{"formula": "cubic BaSrCaFeO6", "sg": "F-43m, #216", "xc": "GGA-PBEsol", "mean atomic volume [Å³ per atom]": 13.2}
{"formula": "D019 Fe3Ge", "case": "uniaxially strained by +1.2% along [0001]", "xc": "r2SCAN-L", "DOS within ~0.2 eV of EF [states/eV per atom]": 0.527, "spin polarization ratio near the Fermi energy [%]": -21.10, "largest on-site spin moment [μB]": 2.261, "measured": "unstrained Fe3Ge (hexagonal kagome, Mn3Sn type, P63/mmc): ordered moment 2 μB (for Fe)"}
{"formula": "Na2ZnBr4", "sg": "Cmmm", "case": "+2% biaxial strain in the (001) plane", "xc": "HSE", "mean atomic volume [Å³ per atom]": 29.5, "measured": "unstrained Na2ZnBr4 (Pnma): volume 29.81 Å³/atom (diffraction)"}
{"formula": "orthorhombic W4IrRh3", "sg": "Fmm2, #42", "xc": "r²SCAN", "calculated E_gap [eV]": 0.00}
{"formula": "orthorhombic PtCo5Al6", "sg": "Cmmm, #65", "xc": "r²SCAN", "maximum first-shell bond length around cobalt [angstrom]": 2.888}
{"formula": "cubic LuCu6Se8", "sg": "Fm-3m, #225", "xc": "PBEsol+DMFT", "maximum long-time d-shell magnetic moment in the paramagnetic phase [μB]": 0.010, "largest equal-time local magnetic moment of any d shell [μB]": 0.437, "mass enhancement factor": 1.007}
{"formula": "tetragonal Li3SbSe4", "sg": "I4/mmm, #139", "xc": "r²SCAN", "mean atomic volume [Å³ per atom]": 20.6}
{"formula": "In3S4", "sg": "P-43m", "xc": "revTPSS", "remark": "doubtful: it includes the strain energy of another functional's geometry", "E_form [eV/atom]": -0.42}